First-principles data

HoAgTeS in P3m1 by r2SCAN+rVV10 => V/N 26.9 Å³/atom
Al3Zr5N in P63/mcm, hexagonal by r²SCAN => magnetization M 0.00 μB/atom
Ag7In(P2O7)4 in C2 by r²SCAN => calculated electronic band gap 0.00 eV
L21 AlVCo2 by r²SCAN => max. atomic moment 1.12 μB, saturation magnetization 0.50 T, absolute DOS spin polarization at E_F 100 %, energetic preference for ferromagnetism over the lowest-lying alternative ordering 106 meV per magnetic atom; vs measured: ordered moment = 0.92 μB (for Co), saturation moment per atom = 0.46 μB (L2_1)
(001)-oriented Ga8Au3Tb3 surface in Immm, orthorhombic, slab: large by RPBE => energy of hydrogen adsorption with the revised Perdew–Burke–Ernzerhof (RPBE) functional -0.068 eV
(31-42)-oriented Ta11PtN12 surface in R32, rhombohedral by r²SCAN => γ_surf 2.38 J/m²
In15RhGe16Te48 in P312 by r2SCAN+rVV10 => modulus of rigidity 15 GPa, Young's modulus (Y) 39 GPa
IrSi2 in Fm-3m, cubic by r²SCAN => modulus of rigidity 28 GPa, Young's modulus (Y) 81 GPa
Y17Ir6SbO36 in P1 by r2SCANh => magnetization M 0.00 μB/atom
Li5TaO5 in C2/m by r²SCAN => ρ_calc 4.60 g/cm^3, E_compound − E_competing phases 4 meV atom⁻¹, atomisation energy per atom 5.24 eV atom⁻¹
germanium diselenide (GeSe2) in Fdd2, orthorhombic, Ge-site Sc by r2SCAN+rVV10, against HSE06's band edges => E_A − E_V 0.81 eV, depth of the defect's deepest level from the nearer band edge 0.81 eV, peak emission energy E_em of the defect 1.29 eV, defect capture barrier E_b (classical) 1.10 eV
(10-10)-oriented GaInZn4O7 surface in P63/mmc, hexagonal by r²SCAN => γ_surf 1.12 J/m²
Nb2ZrTe6 in C2/m, monoclinic by rev-vdW-DF2 => ρ_calc 7.09 g/cm^3, E_compound − E_competing phases 44 meV atom⁻¹, DOS(E_F) 0.48 per eV per atom
Mg2NiO3 in C2/m, (10-1) surface by r2SCAN+U+rVV10 => γ_surf 1.31 J/m²
(11-20)-oriented Ir2CuO6 surface in P321, trigonal by r²SCAN => γ_surf 1.57 J/m²
Ti5HfC5 in C2/m, monoclinic by PBEsol => V/N 11.3 Å³/atom
(112)-oriented Ga7Ni4La3 surface in C2/m, monoclinic, spin-paired calculation by r2SCAN+rVV10 => γ_surf 1.22 J/m²
InSbSe3 in Cmc21 by r2SCAN+rVV10 => hydrogenic acceptor level depth E_A − E_V 25.8 meV, effective acceptor Bohr radius a_A 11.8 Å, shallow-donor binding energy in the hydrogenic effective-mass approximation 21.5 meV, donor Bohr radius 14.0 Å, static relative permittivity ε_r screening a point charge 24.2
Hf4GaN2 in Cmcm by PBEsol => ρ_calc 13.11 g/cm^3, E_compound − E_competing phases 39 meV atom⁻¹, DOS(E_F) 0.33 per eV per atom
(114)-oriented AgPd2Ca surface in I4/mmm, tetragonal by PBEsol => work function 3.63 eV
(201)-oriented Ta8MnLa7O8N16 surface in P1, triclinic by r²SCAN => γ_surf 1.53 J/m²
MnSc2O4 in Fd-3m by r2SCAN+U, with HSE06's ε∞ => highest zone-centre vibrational frequency including the LO shift 684 1/cm
Cu2SrSb2 in I4/mmm, tetragonal by r²SCAN => ΔH_f -0.45 eV atom⁻¹
rock-salt TaC in Fm-3m by r²SCAN => ΔH_f -0.68 eV atom⁻¹; vs measured: formation enthalpy = -144.8 kJ/mol (face-centred cubic)
Al2YN3 in Cmc21, orthorhombic, As in an interstitial position by the study of a defect (r2SCAN, against HSE06's band edges) => defect formation energy (DFE) with E_F at the center of the band gap, under defect-favoring growth conditions 5.51 eV, midgap interstitial formation energy E_form relative to the elemental phase 4.77 eV
(121)-oriented orthorhombic yttrium orthoferrite surface in Pnma, orthorhombic by r2SCAN+U => adsorption energy of atomic hydrogen on a surface anion -1.28 eV
HgK6Cl8 in Fm-3m, cubic by r2SCAN+rVV10 => ρ_calc 2.53 g/cm^3, E_compound − E_competing phases 19 meV atom⁻¹, atomisation energy per atom 3.11 eV atom⁻¹
BiMgK in P4/nmm, tetragonal by r2SCAN+rVV10 => modulus of rigidity 15 GPa, Young's modulus (Y) 37 GPa
Ga3Ni2La3 in Cmcm, orthorhombic by r2SCAN, for its lowest face => E_surf 0.65 J/m², work function 2.34 eV
(110)-oriented SnPbTe2 surface in P4/mmm, tetragonal by r²SCAN => γ_surf 0.20 J/m²
MgBaO2 in P3121, trigonal by HSE06 with spin-orbit coupling where it matters, at 300 K => electron density-of-states effective mass (HSE06) 0.44 m₀
Y4HgS2 in Cmcm by r²SCAN => B_0 79 GPa